First-principles data

GGA-PBEsol gives Zn$_{5}$S$_{4}$Se (space group Cm, #8) a bulk elastic modulus of 76 GPa.

MACE-MPA-0 (machine-learned potential) predicts that KNiFeAs$_{2}$ (space group I$\bar{4}$m2, #119) has a bulk elastic modulus of 42 GPa.

rigid-ion Morse (force field) gives Ba$_{3}$SrSn$_{4}$O$_{12}$ (space group Pmm2, #25) (remark: doubtful) a bulk elastic modulus of 154 GPa.

GGA-PBEsol gives FePt2Ni (space group Pmmm) a bulk elastic modulus of 240 GPa.

r²SCAN gives Si2N2O (space group Cmc21) a bulk elastic modulus of 136 GPa.

PBEsol+D3(BJ) predicts that ZnCdS2 (space group P-4m2) has a bulk elastic modulus of 87 GPa.

PET-MAD-S 1.6 (machine-learned potential) gives PtZnGa$_{8}$ (space group C222, #21) a bulk elastic modulus of 71 GPa.

SevenNet-l3i5 (machine-learned potential) predicts that ZnInAlO$_{4}$ (space group Imma, #74) has a bulk elastic modulus of 160 GPa.

rigid-ion Morse (force field) predicts that Co$_{2}$Cr$_{3}$FeO$_{8}$ (space group R$\bar{3}$m, #166) (remark: not the ground state) has a bulk elastic modulus of 180 GPa.

GGA-PBE predicts that BaCaPb2Ti4O12 (space group Amm2) has a bulk elastic modulus of 66 GPa.

MACE-MPA-0 (machine-learned potential) gives HfZr3NbN5 (space group Imm2) a bulk elastic modulus of 265 GPa.

BLYP gives cubic double perovskite barium magnesium tungstate a bulk elastic modulus of 114 GPa. In experiments on it, the bulk modulus is 137 GPa (powder, high-pressure equation of state).

GGA-PBEsol predicts that KLuF4 (space group R-3m) has a bulk elastic modulus of 58 GPa.

SevenNet-l3i5 (machine-learned potential) predicts that CrCS (space group Pmn2$_{1}$, #31) (remark: doubtful: it relaxed to a cell whose proportions differ from the given one's by over 8%) has a bulk elastic modulus of 145 GPa.

GGA-PBEsol predicts that In$_{3}$GaP$_{4}$ (space group Amm2, #38) has a bulk elastic modulus of 70 GPa.

PET-OMat-S (machine-learned potential) predicts that Hf$_{5}$CPN$_{3}$ (space group Cm, #8) has a bulk elastic modulus of 216 GPa.

GGA-PBEsol predicts that niobium phosphide (space group I4$_{1}$md, #109) has a bulk elastic modulus of 202 GPa. Measurements on it find a bulk modulus of 207 GPa (synchrotron XRD in a diamond anvil cell).

PET-OMAD-S (machine-learned potential) predicts that V$_{3}$TaNb$_{2}$C$_{6}$ (space group P$\bar{6}$, #174) has a bulk elastic modulus of 256 GPa.

GGA-PBEsol predicts that Ta$_{2}$NbWMo$_{2}$ (space group Cmm2, #35) has a bulk elastic modulus of 245 GPa.

MACE-MPA-0 (machine-learned potential) gives Ni$_{2}$AuIn$_{2}$ (space group P3m1, #156) a bulk elastic modulus of 102 GPa.

bond-order (force field) predicts that Cd8TeSe7 (space group P3m1) has a bulk elastic modulus of 48 GPa.

r²SCAN gives zinc-blende CdTe (space group F-43m) a bulk elastic modulus of 40 GPa. Experimentally, it has a bulk modulus of 44.5 GPa (zincblende).

SevenNet-l3i5 (machine-learned potential) predicts that LuZrPtAu3 (space group Cm) has a bulk elastic modulus of 129 GPa.

GGA-PBE predicts that TaAs (space group I41md) has a bulk elastic modulus of 176 GPa.

PET-OMAD-S (machine-learned potential) gives Li2Ag5 (space group C2/m) a bulk elastic modulus of 67 GPa.

r2SCAN+rVV10 gives Y$_{4}$Ni$_{3}$PtSb$_{4}$ (space group P$\bar{4}$3m, #215) a bulk elastic modulus of 103 GPa.

MACE-MPA-0+D3(BJ) (machine-learned potential) predicts that Mg$_{3}$ZnSi$_{2}$O$_{8}$ (space group P$\bar{3}$m1, #164) has a bulk elastic modulus of 119 GPa.

SevenNet-l3i5 (machine-learned potential) gives Hf3SnGe2Si2O16 (space group C2) a bulk elastic modulus of 209 GPa.

LDA predicts that Mo4Se3Te5 (space group Pm) has a bulk elastic modulus of 50 GPa.

GGA-PBE predicts that MgZnSnO4 (space group Imma) has a bulk elastic modulus of 145 GPa.

rev-vdW-DF2 predicts that Si$_{2}$SnGe (space group P$\bar{4}$m2, #115) has a bulk elastic modulus of 61 GPa.

GGA-PBEsol gives K$_{4}$NiPdAs$_{4}$ (space group C2/m, #12) a bulk elastic modulus of 23 GPa.